crystal & symmetry & system & functional & remark & mean atomic volume [Å3/atom] & measured \\
\hline
ordered Al$_{0.5}$Ga$_{0.5}$Sb & #115 & - & PBE & - & 30.1 & - \\
AgCu2In & Pm & - & PBE & - & 16.1 & - \\
Al1 Ga1 Ni1 Ru1 & #99 & -3% isotropic strain within the (001) plane & PET-OMAD-S (machine-learned potential) & - & 12.2 & - \\
Hf4 Sn1 Zn1 & #12 & -1.5% isotropic strain within the (001) plane & revPBE & - & 21.1 & - \\
ZnSiN2 & R3m & +3% biaxial strain in the (10-10) plane & PET-OMAD-S (machine-learned potential) & - & 10.9 & - \\
O6 Sc1 Sr3 V1 & #15 & - & PBE+U & - & 14.1 & - \\
Co1 Ge2 & #64 & +1% isotropic strain within the (001) plane & PET-MAD-S 1.6 (machine-learned potential) & - & 14.2 & - \\
Mn6InGaC2 & Fm-3m & spins ferromagnetic & r2SCAN & doubtful & 13.1 & - \\
Ge1 Ni1 Pd1 Si1 & #26 & -1% isotropic strain within the (001) plane & PET-MAD-S 1.6 (machine-learned potential) & - & 13.9 & - \\
zinc-blende GaN & F-43m & +0.8% biaxial strain in the (001) plane & PBE & - & 12.0 & unstrained GaN (P63mc): volume 11.52 Å³/atom (diffraction) \\
Zn3InScO6 & R3m & - & r2SCAN & - & 12.4 & - \\
Pt1 S4 Sn1 & #10 & -1.5% isotropic strain within the (001) plane & PBE+D3(BJ) & - & 19.6 & - \\